Computed values

Ga3AlP3Sb in Amm2; DFT (PBEsol); cell volume per atom 22.2 Å3/atom
Al3Ta in P4/mmm; EAM (force field) (remark: doubtful: it relaxed to a cell whose proportions differ from the given one's by over 8%); cell volume per atom 17.2 Å3/atom [measured: Al3Ta (I4/mmm): volume = 15.75 Å³/atom (293 K, diffraction)]
Al3Ti in Fmmm; DFT (PBEsol); cell volume per atom 15.6 Å3/atom
GaTi2LaC in P4/mmm; DFT (PBEsol); cell volume per atom 18.3 Å3/atom
In2Se5 in I4/m; DFT (LDA); cell volume per atom 25.5 Å3/atom
PbNi2O4 in Fd-3m; hybrid DFT (HSE06); cell volume per atom 11.7 Å3/atom
InAlSe3 in Cc; hybrid DFT (HSE06); cell volume per atom 28.0 Å3/atom
AlSbO4 in P3_121; SevenNet-0 (machine-learned potential); cell volume per atom 16.2 Å3/atom